Benchmark for Sb2Se2Te (R3m)

Lattice constant a
- calculated, rev-vdW-DF2: 4.145 Å
- calculated, HSE06+D3: 4.089 Å
- calculated, rVV10: 4.215 Å
- calculated, r²SCAN+D3(BJ): 4.111 Å
- calculated, PBE+D3(BJ): 4.107 Å
- calculated, r²SCAN+rVV10: 4.118 Å
- expt.: 4.112 Å (diffraction)

Lattice constant c
- calculated, rev-vdW-DF2: 29.06 Å
- calculated, r²SCAN+D3(BJ): 29.53 Å
- calculated, rVV10: 29.3 Å
- calculated, HSE06+D3: 29.55 Å
- calculated, PBE+D3(BJ): 28.6 Å
- calculated, r²SCAN+rVV10: 29.59 Å
- expt.: 29.495 Å (diffraction)

Volume
- calculated, r²SCAN+D4: 29.25 Å³/atom
- calculated, PET-OMat-S+D3(BJ) (machine-learned potential): 28.05 Å³/atom
- calculated, PET-MAD-S 1.6+D3(BJ) (machine-learned potential): 28.89 Å³/atom
- calculated, rev-vdW-DF2: 28.84 Å³/atom
- calculated, PBEsol+D3(BJ): 27.06 Å³/atom
- calculated, SevenNet-l3i5+D3(BJ) (machine-learned potential): 27.66 Å³/atom
- calculated, DFT (r2SCAN): 30.18 Å³/atom
- calculated, optB88-vdW: 30.39 Å³/atom
- calculated, r²SCAN+rVV10: 29.03 Å³/atom
- calculated, rVV10: 30.07 Å³/atom
- calculated, PET-OMAD-S+D3(BJ) (machine-learned potential): 26.36 Å³/atom
- calculated, DFT-LDA: 27.43 Å³/atom
- calculated, PBE+D3: 28.76 Å³/atom
- calculated, MACE-MPA-0+D3(BJ) (machine-learned potential): 27.93 Å³/atom
- expt.: 28.79 Å³/atom (diffraction)